First-principles data

MgCd2HgTe4 (space group P-42m), at p = 3 GPa
functional: r2SCAN meta-GGA
minimum optical phonon frequency ω_min at the Γ point (imaginary modes negative): 13.24 cm⁻¹

Fr2AgAsCl6 (space group Fm-3m)
functional: r2SCAN meta-GGA
static εr: 15

AgCNS (space group R3m)
functional: r2SCAN+SOC
volume per atom: 23 Å³/atom
experiment: AgCNS (C2/c): volume 18.00 Å³/atom (293 K, diffraction)

TiF (space group R-3m), biaxially strained by +2% in the (0001) plane, cell otherwise fixed
functional: r2SCAN+D3(BJ)
remark: doubtful: the average over energy may be far from the value at the Fermi level itself, and can even change the other way
DOS near EF (about ±0.2 eV): 0.397 states/eV per atom
mean Fermi speed: 1.165 10⁵ m/s

BaBi2O4 (space group R-3m)
functional: SevenNet-0+D3(BJ) (machine-learned potential)
minimum optical phonon frequency ω_min at the Γ point (imaginary modes negative): 37.27 cm⁻¹

Ca2Pd2In (space group Immm)
functional: PET-OMAD-S (machine-learned potential)
B0: 66 GPa

NbPt2 (space group I4/mmm)
functional: GAM
remark: without LO-TO splitting
highest optical phonon frequency at Γ: 189 cm⁻¹

SrPbSO6 (space group P312), fixed CaPbSO6 cell
functional: HSE06 hybrid DFT
calculated direct gap Eg,dir: 3.545 eV

C2Ge7Si3 (space group P3m1)
functional: HSE06 hybrid DFT
formation enthalpy: 0.5 eV per atom

Al (space group P-62m)
functional: HISS
calculated band gap Eg: 0.0 eV
experiment: Al (Fm-3m): band gap 0 eV (a metal, no gap)

SrMgC2O6 (space group R-3)
functional: r2SCAN+D4
volume per atom: 11 Å³/atom

GaGeTe (space group C2/m)
functional: rVV10
remark: doubtful: it relaxed to a cell whose proportions differ from the given one's by over 8%; without LO-TO splitting
highest optical phonon frequency at Γ: 270 cm⁻¹
experiment: GaGeTe (alpha, trigonal layered, R-3m): highest zone-centre phonon 296 cm⁻¹ (300 K, Raman scattering)

FrAg3S2 (space group P-3m1)
functional: SCAN+rVV10
formation enthalpy: -0.5 eV per atom

Ag2PbO2 (space group C2/c), ε_biax = +2.4% in the (010) plane
functional: DFT (PBEsol)
strain energy Es: 5.127 meV atom⁻¹
⟨σ∥⟩ (tension positive): 1.993 GPa

zinc-blende Si0.5Ge0.5
functional: WC
volume per atom: 21 Å³/atom

Mg2Cd2Zn2SeS5 (space group P1)
functional: r2SCAN meta-GGA
volume per atom: 23 Å³/atom

HfCuGe (space group P63/mmc)
functional: SOGGA
DOS near EF (about ±0.2 eV): 0.349 states/eV per atom

Ca2FeO3 (space group P-3m1)
functional: HSE06 hybrid DFT
minimum optical phonon frequency ω_min at the Γ point (imaginary modes negative): 135.8 cm⁻¹

GaAl4P3As2 (space group R3m)
functional: MN12-SX
calculated direct gap Eg,dir: 2.532 eV

Li2ZnPbO4 (space group I-42m)
functional: r2SCAN meta-GGA
average lattice thermal conductivity at 300 K: 11.46 W/m·K
phonon thermal conductivity κph in the plane normal to c at 300 K: 14.14 W/m·K
lattice thermal conductivity κL along c at 300 K: 6.090 W/m·K
orientation-averaged phonon thermal conductivity at 300 K for isotopically pure material: 11.64 W/m·K

Ta5V3W2Ru2 (space group I4mm)
functional: DFT (PBEsol)
longitudinal wave velocity of the polycrystalline aggregate: 5.054 km/s
transverse acoustic velocity vT in polycrystalline form: 2.557 km/s
elastic-constant Debye temperature TD: 343.1 K

Li2BiSbO4 (space group P2/m)
functional: DFT (PBEsol)
volume per atom: 13 Å³/atom

CsNaZn2P2 (space group P4mm)
functional: HSE06 hybrid DFT
volume per atom: 25 Å³/atom

NbPtAl2 (space group P4/mmm), uniaxial [001] strain of -0.75%
functional: SevenNet-l3i5 (machine-learned potential)
minimum optical phonon frequency ω_min at the Γ point (imaginary modes negative): 97.96 cm⁻¹

WCu2 (space group I4/mmm), fixed TaCu2 cell
functional: HSE06 hybrid DFT
calculated band gap Eg: 0.0 eV

Na3In3SeS5 (space group P31m), at p = 1.5 GPa
functional: evGW0@r2SCAN
calculated direct gap Eg,dir: 3.396 eV

VFe2Ni (space group R-3m)
functional: MACE-MPA-0 (machine-learned potential)
formation enthalpy: 0.1 eV per atom

LaInSiSn (space group Pmmm), fixed LaInGaSn cell
functional: DFT (PBEsol)
DOS near EF (about ±0.2 eV): 0.520 states/eV per atom
isotropically averaged Drude plasma energy: 6.620 eV
directionally averaged resistivity–mean free path product: 10.67 10⁻¹⁶ Ω m²

In3NPAs (space group P3m1)
functional: rMS-RPBEl
DOS near EF (about ±0.2 eV): 0.113 states/eV per atom

Ag5Sn (space group P-62m)
functional: r2SCAN meta-GGA
DOS near EF (about ±0.2 eV): 0.310 states/eV per atom

Cu2CdSiO4 (space group C2/m)
functional: r2SCAN meta-GGA
static εr: 10

Y3ZnAl3Si2 (space group P-62m)
functional: DFT (PBEsol)
volume per atom: 19 Å³/atom